Computed values

Sb4 Se3 Te3 (space group Cm, #8)
functional: HSE06
computed smallest direct gap: 0.35 eV

beta-mercury(II) chromate
functional: HSE06
computed smallest direct gap: 2.74 eV
computed Eg (with SOC): 2.70 eV

double perovskite NaLa2IrO6
functional: r2SCAN
computed smallest direct gap: 0.45 eV

Br1 F2 Nd1 (space group R-3m, #166)
functional: HSE06
remark: 4f levels left out
computed smallest direct gap: 6.24 eV

Cs3 Ga1 Se3 (space group P21/c, #14)
functional: HSE06
computed smallest direct gap: 3.34 eV

As2 Se1 Te2 (space group R-3m, #166)
functional: HSE06
computed smallest direct gap: 0.73 eV
computed Eg (with SOC): 0.47 eV
experimental value: As2 Se1 Te2 (amorphous): optical gap = 0.83 eV (298 K, photon energy where absorption coefficient is about 8 cm-1, optical transmission)

O8 Ra3 Sb2 (space group R-3m, #166)
functional: HSE06
computed smallest direct gap: 4.34 eV

Rb2 S3 Si1 (space group C2/m, #12)
functional: HSE06
computed smallest direct gap: 4.00 eV

Tl6PbI8 (space group Fm-3m)
functional: r²SCANh
computed smallest direct gap: 3.02 eV
computed Eg (with SOC): 2.62 eV
ρ: 5.84 g/cm3
energy relative to competing phases: 7 meV per atom

Bi4 S5 Te1 (space group C2/m, #12)
functional: HSE06
computed smallest direct gap: 1.03 eV

Cd1 O4 Sb2 (space group P42/mbc, #135)
functional: HSE06
computed smallest direct gap: 3.74 eV

S4 Sr1 Y2 (space group Pnma, #62)
functional: HSE06
computed smallest direct gap: 2.76 eV
computed Eg (with SOC): 2.75 eV
experimental value: band gap = 3.1 eV (orthorhombic)

Cd1 Mg2 Se3 (space group Cc, #9)
functional: HSE06
computed smallest direct gap: 2.89 eV
computed Eg (with SOC): 2.76 eV

Ca1 Cd2 S1 Se2 (space group Cmc21, #36)
functional: HSE06
computed smallest direct gap: 2.64 eV
computed Eg (with SOC): 2.56 eV

berndtite (tin(IV) sulfide) (space group P-3m1, #164)
functional: HSE06
computed smallest direct gap: 2.61 eV
experimental value: smallest direct gap = 2.88 eV (optical measurement)

N2 Sr2 Zn1 (space group I4/mmm, #139)
functional: HSE06
computed smallest direct gap: 1.67 eV
computed Eg (with SOC): 1.63 eV
ρ: 4.69 g/cm3
energy relative to competing phases: -112 meV per atom

Al1 Ga3 O6 (space group R-3, #148)
functional: HSE06
computed smallest direct gap: 5.15 eV
experimental value: Al0.5Ga1.5O3 (alloy, monoclinic beta, C2/m): band gap = 5.15 eV (film, XPS energy loss onset)

zinc-blende cadmium(II) sulfide (space group F-43m, #216)
functional: HSE06
computed smallest direct gap: 2.10 eV
computed Eg (with SOC): 2.07 eV
ρ: 4.70 g/cm3
energy relative to competing phases: -429 meV per atom
experimental value: band gap = 2.42 eV (sphalerite, 298 K), band gap = 2.4 eV (sphalerite), density = 4.82 g/cm³ (cubic)

monoclinic lithium metastannate
functional: HSE06
computed smallest direct gap: 5.32 eV
computed Eg (with SOC): 5.19 eV
ρ: 5.04 g/cm3
energy relative to competing phases: -39 meV per atom
experimental value: density = 4.98 g/cm³ (β, single crystal, X-ray density, X-ray diffraction)

Bi1 O6 Sm3 (space group R-3, #148)
functional: HSE06
remark: 4f levels left out
computed smallest direct gap: 3.86 eV
computed Eg (with SOC): 3.50 eV

Ga1 Na1 Se4 Zn2 (space group I-4, #82)
functional: HSE06
computed smallest direct gap: 2.15 eV

Ag2 Cd1 S3 Se1 Sn1 (space group Cm, #8)
functional: HSE06
computed smallest direct gap: 1.13 eV

Na6Ge2Se7 (space group C2/c)
functional: HSE06
computed smallest direct gap: 2.68 eV
computed Eg (with SOC): 2.62 eV

Cu1 O3 Ta1 (space group C2/m, #12)
functional: HSE06
computed smallest direct gap: 2.93 eV
computed Eg (with SOC): 2.85 eV
experimental value: Cu1 O3 Ta1 (R-3c): band gap = 2.23 eV (powder, diffuse reflectance)